DFT results

| crystal | symmetry | system | theory | remark | result | measured |
|---|---|---|---|---|---|---|
| CuSn3O4 | - | free-standing 2D crystal | PBEsol+D3 | - | magnetic moment 0.01 μB per atom | - |
| YScInN3 | Imm2 | - | DFT (PBEsol) | - | longest distance from Y to its first shell of neighbours 2.373 Å | - |
| MoPtS4 | P-3m1 | under uniaxial strain of -2% in the [0001] direction | PBE+D3(BJ) | - | volume 17.2 Å³ per atom | - |
| hexagonal Na3P | - | - | DFT (PBEsol) | - | density 1.798 g/cm³; mean distance to the nearest neighbour 2.870 Å; lattice constant a 4.928 Å; lattice constant c 8.779 Å; mean distance from the P site to its 11 nearest neighbours 3.055 Å | density 1.74 g/cm³ (hexagonal, calculated density), a = 4.98, c = 8.797 Å (Na3As type) |
| Ga4C | R-3m | -0.5% (0001) biaxial strain | DFT (r2SCAN) | - | strain normal to the (0001) plane 0.244 % | - |
| ZnSe | P3m1 | at the lattice parameters of ZnS | DFT (r2SCAN) | - | electron effective mass 0.15 electron masses | unstrained ZnSe (cubic, F-43m): electron mass 0.16 m_e |
| RbVMnO6 | Imma | - | SevenNet-0 (machine-learned potential) | - | shear modulus (Hill average) 32.17 GPa; Young's modulus (Hill average) 83.72 GPa | - |
| Pd4GeGa | P-6m2 | - | DFT (PBEsol) | - | formation energy -0.53 eV per atom | - |
| PbTe | P63/mmc | - | DFT (PBE) | - | lowest optical phonon at the zone centre (negative if imaginary) -25.92 cm⁻¹ | - |
| CsLuC2O6 | C2/c | -2% uniaxial strain along [100] | r2SCAN+D4 | doubtful | hole mass (harmonic mean over directions) 2.980 m_e | - |
| L10 NiFe | P4/mmm | at 6 GPa | DFT (PBEsol) | - | lattice constant a 2.442 Å; lattice constant c 3.509 Å; density 9.086 g/cm³; mean distance to the nearest neighbour 2.442 Å; shortest distance from Ni to its first shell of neighbours 2.442 Å; longest distance from Ni to its first shell of neighbours 2.462 Å | NiFe (P4/mmm) at ambient pressure: a = 2.533, c = 3.582 Å (diffraction); NiFe (tetrataenite, P4/mmm) at ambient pressure: density 8.275 g/cm³ (calculated from cell) |
| Hf2WTiO8 | Cmm2 | under uniaxial strain of -2.4% in the [001] direction | DFT (PBEsol) | - | longest distance from Hf to its first shell of neighbours 2.093 Å; mean transverse strain 0.817 % | - |
| Mn3Fe2RuAs3 | Amm2 | under uniaxial strain of +1.6% in the [100] direction | DFT (PBE) | - | volume 13.7 Å³ per atom | - |
| Fe6PtAu | P4/mmm | - | DFT (PBEsol) | - | formation energy 0.05 eV per atom | - |
| ordered GeSe0.875Te0.125 | C2/m | - | PET-OMAD-S (machine-learned potential) | - | shear modulus (Hill average) 32.03 GPa; Young's modulus (Hill average) 81.80 GPa; Poisson's ratio (Hill average) 0.277; longitudinal speed of sound in a polycrystal 4.177 km/s; transverse speed of sound in a polycrystal 2.320 km/s; elastic Debye temperature 274.6 K | - |
| CuGaSe2 | Pmn2_1 | +2% (100) biaxial strain | DFT (r2SCAN) | - | theoretical band gap 0.00 eV | unstrained CuGaSe2 (chalcopyrite, I-42d): band gap 1.67 eV (direct) |
| MgY4ScIr2 | R-3m | - | PET-OMat-S (machine-learned potential) | - | lowest optical phonon at the zone centre (negative if imaginary) -42.66 cm⁻¹ | - |
| Fe3GaC | Pm-3m | spins alternating (111) planes | DFT (PBEsol) | - | volume 10.3 Å³ per atom | - |
| MgGe2Br6 | P-3m1 | - | vdW-DF | - | formation energy -1.36 eV per atom | - |
| RbKMnF5 | C2/m | - | PBE+U | - | formation energy -2.97 eV per atom | - |
| GeSi2N4 | Pm | under uniaxial strain of +1% in the [010] direction | DFT (PBE) | - | energy relative to the unstrained cell 1.461 meV/atom; uniaxial stress, positive in tension 4.275 GPa | - |
| AlB2-type ScB2 | P6/mmm | +2% uniaxial strain along [11-20] | DFT (r2SCAN) | - | density of states within about 0.2 eV of the Fermi level 0.279 states/eV per atom; mean Fermi velocity 6.275 10⁵ m/s; energy relative to the unstrained cell 5.975 meV/atom; uniaxial stress, positive in tension 9.431 GPa | - |
| Si2CN4 | Aea2 | -1.2% biaxial strain in the (001) plane | GFN1-xTB (tight binding) | - | energy relative to the unstrained cell 4.134 meV/atom; mean in-plane stress, positive in tension -3.859 GPa | - |
| SrSnO3 | Pm-3m | at 20 GPa | DFT (PBEsol) | - | electron effective mass 0.26 electron masses | - |